First-principles data

compound & space group & system & functional & remark & result & experimental value \\
\hline
WPt & P4/nmm & - & PBEsol & - & density of states at the Fermi level 0.521 states/eV per atom; avg. Fermi velocity v$_{F}$ 5.839 10⁵ m/s; G$_{H}$ 107.5 GPa; VRH Young's modulus 288.7 GPa; Poisson's ratio (Voigt–Reuss–Hill average) 0.343; longitudinal sound speed in the polycrystalline material 4.677 km s⁻¹ & - \\
hexagonal GdH$_{3}$O$_{3}$ & - & ε$_{biax}$ = -1% in the (0001) plane & PBE & - & magnetic moment per atom 1.0 μ_B/atom & unstrained GdH3O3 (P63/m): saturation moment per atom = 0.9986 μB (powder, in a saturating field, 2 K, SQUID magnetisation) \\
CuGaBr$_{4}$ & - & nanosheet & PBEsol & - & computed lowest direct bandgap 0.488 eV & - \\
BC$_{2}$N & P222$_{1}$ & uniaxial strain ε = +1% along [001] & PBEsol & - & maximum first-shell B–neighbour separation r$_{max}$ 1.585 Å; strain averaged over the two transverse directions -0.133 % & - \\
VB (vanadium monoboride) & Fm$\bar{3}$m & uniaxial strain ε = -0.75% along [110] & PET-OMat-S (machine-learned potential) & - & strain energy 0.433 meV per atom; σ (uniaxial, tension positive) -2.016 GPa & - \\
SnSi$_{11}$ & Cm & - & HSE06@PBE & - & computed band gap E$_{g}$ 0.9 eV & - \\
Zn$_{3}$InScO$_{6}$ & R3m & - & SCAN & - & computed lowest direct bandgap 1.420 eV & - \\
ScTaInC & P$\bar{6}$m2 & - & PBEsol & - & a 3.200 Å; lattice parameter c 14.69 Å; D$_{calc}$ 8.990 g/cc; nearest-neighbor distance averaged over all atoms 2.416 Å & - \\
B2 TiRu & Pm-3m & - & PBEsol & - & compression modulus 234 GPa & - \\
WZrS4 & C2 & - & MS2 & doubtful: it includes the strain energy of another functional's geometry & E − E(I$\bar{4}$ ordering) -77.28 meV per atom & - \\
Ag$_{4}$FCl$_{3}$ & P4/mmm & - & SevenNet-0 (machine-learned potential) & - & softest optical mode frequency at q = 0 (negative if unstable) -25.70 cm^-1 & - \\
ordered Ga$_{0.5}$Al$_{0.5}$P & Pmn2$_{1}$ & ε$_{biax}$ = -1.5% in the (001) plane & PET-OMAD-S+D3(BJ) (machine-learned potential) & - & strain energy 3.420 meV per atom; half-trace of the in-plane stress tensor (compression negative) -1.879 GPa & - \\
ZnTiWO$_{6}$ & Cm & +2% [100] uniaxial strain, lateral dimensions fixed & PET-OMat-S+D3(BJ) (machine-learned potential) & - & strain energy 2.834 meV per atom; σ (uniaxial, tension positive) 3.715 GPa & - \\
In2Ga6TeSe7 & P3m1 & - & LDA & - & V/N 26 Å^3/atom & - \\
ordered TaSi$_{0.5}$Ge$_{0.5}$ & Pmmm & - & PBE & - & D$_{calc}$ 11.68 g/cc; nearest-neighbor distance averaged over all atoms 2.626 Å; a 3.561 Å; length of lattice vector b 3.861 Å; lattice parameter c 4.785 Å; average Ta-site bond length (12 nearest neighbors) 2.894 Å & - \\
antifluorite dirubidium selenide & - & - & GW (G0W0@PBE) & - & computed lowest direct bandgap 3.608 eV & - \\
Hf3N4 & I-43d & - & HSE06@PBE & - & computed band gap E$_{g}$ 3.0 eV & Hf3N4 (cubic Th3P4 type, I-43d): band gap = 1.8 eV (nearly direct; spectroscopy combined with theory, soft X-ray spectroscopy) \\
wurtzite indium mononitride & - & - & PBE & - & G$_{H}$ 52.02 GPa; VRH Young's modulus 136.4 GPa; C$_{11}$ 196.6 GPa; C$_{12}$ 92.20 GPa; C$_{13}$ 75.08 GPa; C$_{33}$ 204.5 GPa & C12 = 104 GPa (wurtzite, 300 K); InN (P63mc): C11 = 225 GPa (film, grazing-incidence inelastic x-ray scattering), C13 = 108 GPa (film, grazing-incidence inelastic x-ray scattering), C33 = 265 GPa (film, grazing-incidence inelastic x-ray scattering) \\
PbGeSSe & Pm & ε$_{biax}$ = -2.4% in the (001) plane & rev-vdW-DF2 & - & strain energy 9.778 meV per atom; half-trace of the in-plane stress tensor (compression negative) -2.617 GPa & - \\
MgPbAl$_{4}$O$_{8}$ & F$\bar{4}$3m & - & PBEsol & - & ε(0) 10 & - \\
RbAlSiO$_{4}$ & P6$_{3}$ & lattice parameters set to KAlSiO$_{4}$ values & PBEsol & - & effective mass of electrons 0.46 m0 & - \\
PtPdSe4 & P21/c & at 0.5 GPa & rev-vdW-DF2 & - & V/N 22 Å^3/atom & - \\
ordered Hf$_{0.25}$Ti$_{0.75}$Si$_{2}$ & C222 & ε$_{biax}$ = +2% in the (001) plane & LDA & - & maximum first-shell Si–neighbour separation r$_{max}$ 3.319 Å; lattice strain perpendicular to the (001) planes -0.793 % & - \\
ScInAlN3 & P3m1 & -4.5% uniaxial strain along [1-100] & LDA & - & strain energy 26.47 meV per atom; σ (uniaxial, tension positive) -18.22 GPa & - \\